Calculated properties

Hg$_8$NbTi (Pm$\bar{3}$m) | r²SCAN | largest atom-resolved magnetic moment 1.90 μ_B | magnetisation μ$_{0M}$ 0.23 T | Fermi-level spin polarization magnitude 41 % | E(lowest non-FM order) − E(FM) 96 meV per magnetic atom
LuRuO4 (C2/c) | r²SCAN | ρ 8.18 g/cm³ | decomposition energy (negative if stable) 56 meV atom⁻¹ | cohesive energy 5.88 eV/atom
CrF$_6$V (R$\bar{3}$) | r2SCAN+U | energy of antiparallel relative to parallel spins with identical cell and atomic positions 2.7 meV per magnetic atom | change in E$_{AFM}$ − E$_{FM}$ per 1% volume expansion -0.31 meV per magnetic atom | volume expansion with ferromagnetically aligned spins relative to antiferromagnetically aligned spins -0.30 % | ratio of magnetic moment magnitudes, parallel to antiparallel spin order 1.01 | absolute change in E$_{AFM}$ − E$_{FM}$ at ΔV/V = +1% 0.31 meV per magnetic atom | magnitude of ΔV/V needed to equalise the energies of the two magnetic phases 6.8 %
Ba2NiO4 (Pmn21) | r2SCAN+U | total magnetic moment per atom 0.0 μB per atom
Pb2MnTcO6 (P63mc) | r2SCAN+rVV10 | ρ 8.63 g/cm³ | decomposition energy (negative if stable) 41 meV atom⁻¹ | cohesive energy 4.98 eV/atom
NbP (I4$_1$md) | the RPA on formation and cohesion (on PBEsol's orbitals) | formation energy in the random phase approximation -1.09 eV/atom
Hf$_2$O$_6$Sn (P2$_1$/c) | r²SCAN | heat of formation -3.1 eV/atom
BaMg$_2$Sb$_2$ (P$\bar{3}$m1) | PBE | theoretical minimum vertical gap between the valence and conduction bands 1.47 eV
CuNa$_2$S$_5$Zr$_2$ (R3m) | r2SCAN+rVV10 | ρ 3.74 g/cm³ | decomposition energy (negative if stable) 115 meV atom⁻¹ | cohesive energy 4.84 eV/atom | DOS at the Fermi level 0.37 per eV per atom
BaCoO$_2$ (P3$_1$21) | r2SCAN+U+rVV10 fit to orders, Monte Carlo | Néel point from a spin-model fit to magnetic orders 181 K; vs lab value: Néel temperature 335 K (by magnetic susceptibility, on a powder)
F$_7$LaNi (P$\bar{1}$) | r²SCAN | total magnetic moment per atom 0.0 μB per atom
B$_8$LaMg (Pmmm) | PBE | ρ 4.01 g/cm³ | decomposition energy (negative if stable) 109 meV atom⁻¹ | cohesive energy 5.89 eV/atom | DOS at the Fermi level 0.16 per eV per atom
F$_3$MnO$_3$V (R3) | r2SCAN+U | largest atom-resolved magnetic moment 2.51 μ_B | magnetisation μ$_{0M}$ 0.40 T | E(lowest non-FM order) − E(FM) 1 meV per magnetic atom
BiInO$_3$ (R$\bar{3}$) | r2SCAN+rVV10 | G-modulus 34 GPa | modulus of elasticity 85 GPa
CuH$_4$MgO$_4$ (Pm) | r2SCAN+D3 | theoretical bandgap energy 1.5 eV
BaLa2O4 (Fd-3m) | r²SCAN | ρ 5.51 g/cm³ | decomposition energy (negative if stable) 22 meV atom⁻¹ | cohesive energy 6.45 eV/atom
LuCuSe2 (P21/c) | HSE06 | theoretical minimum vertical gap between the valence and conduction bands 1.88 eV
C$_2$NTa$_3$ (P6$_3$/mmc), compare: mixture | PBEsol | E$_g$ (PBEsol) 0.00 eV
Ba5Te4Se (I4/m) | r2SCAN+rVV10 | theoretical bandgap energy 1.9 eV
CdMn3O4 (P-43m) | r2SCAN+U | heat of formation -1.8 eV/atom
YMo3O6 (R3) | r2SCAN+U | mean atomic volume 13 Å³ per atom
EuIrSb (I4$_1$md) | r²SCAN | G-modulus 18 GPa | modulus of elasticity 50 GPa
AuCTm$_3$ (Pm$\bar{3}$m) | r²SCAN (remark: 4f moments left out) | largest atom-resolved magnetic moment 0.14 μ_B | magnetisation μ$_{0M}$ 0.12 T | Fermi-level spin polarization magnitude 39 %
NbS$_2$Ta$_2$ (Aem2) | r2SCAN+rVV10 | total magnetic moment per atom 0.0 μB per atom
ClCoI (I2$_1$2$_1$2$_1$) | r2SCAN+U | mean atomic volume 34 Å³ per atom
B$_{12}$Fe$_4$Y (Immm) | r²SCAN | total magnetic moment per atom 0.0 μB per atom
AuCl$_6$Rb$_2$Rh (Fm$\bar{3}$m) | r2SCAN+rVV10 | mean atomic volume 25 Å³ per atom
Ca5GaGe2 (I4/mcm) | r²SCAN | heat of formation -0.6 eV/atom
Nb$_3$O$_8$W (P1) | r²SCAN | heat of formation -2.6 eV/atom
F$_6$LiLuTl$_2$ (R$\bar{3}$m) | HSE06 | total magnetic moment per atom 0.0 μB per atom
BeGa$_2$MgTe$_5$ (P1) | r²SCAN | total magnetic moment per atom 0.0 μB per atom
Cs2CaEuCl6 (Fm-3m) | r2SCAN+rVV10 | ρ 3.40 g/cm³ | decomposition energy (negative if stable) 8 meV atom⁻¹ | cohesive energy 4.06 eV/atom